We ran r2SCAN on the point defect Cs_Ba (site 1 of 2) in NaBa3Ru2O9 (P-3m1, no. 164) (1 in every 6 substituted) and found that its substitution energy is 4.65 eV. We ran HSEsol on the Ca2Mg4Zn(0001) surface (R-3m, no. 166) (film 22.2 angstroms in thickness) and found that its density of states within about 0.2 eV of the Fermi level is 0.481 states/eV per atom. We ran optB86b-vdW on ScGe2 (Cmcm) (remark: doubtful: it includes the strain energy of another functional's geometry) and found that its formation energy is -0.63 eV per atom. We ran MGGAC on an atomically thin sheet of Bi2STeI2 (remark: doubtful) and found that its electron affinity is 4.58 eV. Experimentally, CsO3Cl (R3m) has a volume of 19.67 Å³/atom (298 K, diffraction). We ran AM05 on CsO3Cl (R3m) and found that its volume is 20.3 Å³ per atom. When the Rb2NiH4(100) surface (I4/mmm, no. 139) (film 11.7 angstroms in thickness) is calculated with PBEsol, the electron affinity is 1.99 eV. When Cr3W4CN6 (P3m1, no. 156) is calculated with r2SCAN, the formation energy is -0.27 eV per atom. We ran rVV10 on Si substituting for Bi (site 2 of 3) in Bi3InSe6 (Cm) (1 in 9) and found that its substitution energy is 1.12 eV. When the LaSnSe(100) surface (P4/nmm, no. 129) (film 12.5 angstroms in thickness) is calculated with PBEsol, the work function is 3.74 eV. We ran LDA (VWN) on the Ca2BiAs(110) surface (P4/mmm, no. 123) (film 12.5 angstroms in thickness) (remark: doubtful: it includes the strain energy of another functional's geometry) and found that its surface energy is 0.63 J/m². When the point defect Co_Mo (site 2 of 2) in α-nickel(II) molybdate (1 in every 4 substituted) is calculated with PBEsol, the substitution energy is 6.18 eV. We ran PBEsol on the point defect S_O in corundum-type divanadium trioxide (R-3c, no. 167) (1 in every 24 substituted) (remark: doubtful: the cells may be in different spin or electronic states, so their differences needn't come from the stated change) and found that its substitution energy is 4.27 eV. When the Fe3Sn(111) surface (Pm-3m, no. 221) (film 4.3 angstroms in thickness) is calculated with r2SCAN, the density of states within about 0.2 eV of the Fermi level is 0.791 states/eV per atom, the spin polarisation near the Fermi level is -47.53 % and the largest spin moment on one atom is 2.938 μB. We ran r2SCAN on a (11-20)-oriented surface of magnesium carbodiimide (MgCN2) (R-3m, no. 166) (film 8.2 angstroms in thickness) and found that its electron affinity is 1.52 eV. When Zr6C5 (C2/m, no. 12) is calculated with PBEsol, the density of states within about 0.4 eV of the Fermi level is 0.287 states/eV per atom. We ran HSE06 on substitutional vanadium on the Zr site in zirconium(IV) oxide (ZrO2) (Pca21, no. 29) (1 in every 16 substituted) and found that its lattice constant a is 5.287 Å, its lattice constant b is 5.034 Å, its lattice constant c is 5.075 Å, its mean distance from the doped site to its 7 nearest neighbours is 2.117 Å and its change in volume per atom is -0.289 %.